According to DFT-r2SCAN, tetragonal intermetallic Mn3Al5 (P4/mmm) has a maximum on-site magnetic moment of 3.05 μ_B, a μ_0M_s of 0.00 T, an absolute DOS spin polarization at EF of 0.00 % and a ferromagnetic stabilization energy relative to the lowest competing magnetic order of -19 meV per magnetic atom.
At the r²SCAN+U level, trigonal aluminum vanadium oxide (Al4V2O9) (P-3c1) (remark: the magnetic order is undecided) shows a maximum on-site magnetic moment of 1.48 μ_B.
At the revTPSS level, orthorhombic chromium iron boride (CrFe3B2) (Fmm2) shows a maximum on-site magnetic moment of 1.73 μ_B, a μ_0M_s of 0.00 T, an absolute DOS spin polarization at EF of 0.00 % and a ferromagnetic stabilization energy relative to the lowest competing magnetic order of -16 meV per magnetic atom.
According to r²SCAN+U, monoclinic rubidium sodium cobalt oxide (RbNaCoO3) (C2/c) has a maximum on-site magnetic moment of 2.14 μ_B, a μ_0M_s of 0.00 T and a ferromagnetic stabilization energy relative to the lowest competing magnetic order of -21 meV per magnetic atom.
According to DFT-r2SCAN, hexagonal yttrium iron nickel boride (Y2Fe5Ni3B2) (P6mm) has a maximum on-site magnetic moment of 2.93 μ_B, a μ_0M_s of 0.00 T, an absolute DOS spin polarization at EF of 0.00 % and a ferromagnetic stabilization energy relative to the lowest competing magnetic order of -12 meV per magnetic atom.
According to DFT-r2SCAN, cubic intermetallic TaMn3Ni12 (Im-3m) has a maximum on-site magnetic moment of 3.64 μ_B, a μ_0M_s of 1.06 T, an absolute DOS spin polarization at EF of 24 % and a ferromagnetic stabilization energy relative to the lowest competing magnetic order of 46 meV per magnetic atom.
According to DFT-r2SCAN, tetragonal intermetallic Sc5ZrCo4 (P4/mmm) has a maximum on-site magnetic moment of 1.42 μ_B, a μ_0M_s of 0.20 T, an absolute DOS spin polarization at EF of 63 % and a ferromagnetic stabilization energy relative to the lowest competing magnetic order of 34 meV per magnetic atom.
At the r²SCAN+U level, langasite-type Ba3Fe3SbSi2O14 (remark: the magnetic order is undecided) shows a maximum on-site magnetic moment of 3.82 μ_B, a μ_0M_s of 0.17 T and a ferromagnetic stabilization energy relative to the lowest competing magnetic order of -15 meV per magnetic atom. As measured, Ba3Fe3SbSi2O14 (P321) has an ordered moment of 4.26 μB (for Fe, 1.8 K, neutron powder diffraction).